Calculated properties

| compound | space group | functional | V/N [Å³/atom] | experimental value |
|---|---|---|---|---|
| orthorhombic CaPd | No. 62 | r²SCAN | 23 | - |
| Y6RhAg5 | Cmmm | r²SCAN | 23 | - |
| triclinic MgSb2H4F16 | No. 2 | r²SCAN+rVV10 | 11 | - |
| triclinic EuMoO4Cl | No. 2 | r²SCAN | 18 | - |
| tetragonal MgZrNi2Sb2 | No. 122 | r²SCAN | 19 | - |
| monoclinic CrTe2 | No. 12 | r²SCAN+rVV10 | 26 | - |
| orthorhombic Ba2Ag8Se7 | No. 31 | r²SCAN | 25 | - |
| monoclinic LaPd9Au3 | No. 12 | r²SCAN | 17 | - |
| Zn2Ga10Sn | Fmmm | r²SCAN | 19 | - |
| monoclinic Zr(Se2O5)(SeO4) | No. 9 | r²SCAN | 16 | - |
| triclinic C9H8Cl3NO2 | No. 2 | r²SCAN+rVV10 | 11 | volume 11.89 Å³/atom (298 K, diffraction) |
| Mg2PdZn2 | C2/c | r²SCAN | 17 | - |
| monoclinic K2Cr2NpS6 | No. 12 | r²SCAN | 24 | - |
| Cu4AgAu3 | I4/mmm | r²SCAN | 14 | - |
| tetragonal VIr2Zn | No. 123 | r²SCAN | 14 | - |
| tetragonal Zr5S4 | No. 87 | r²SCAN | 21 | - |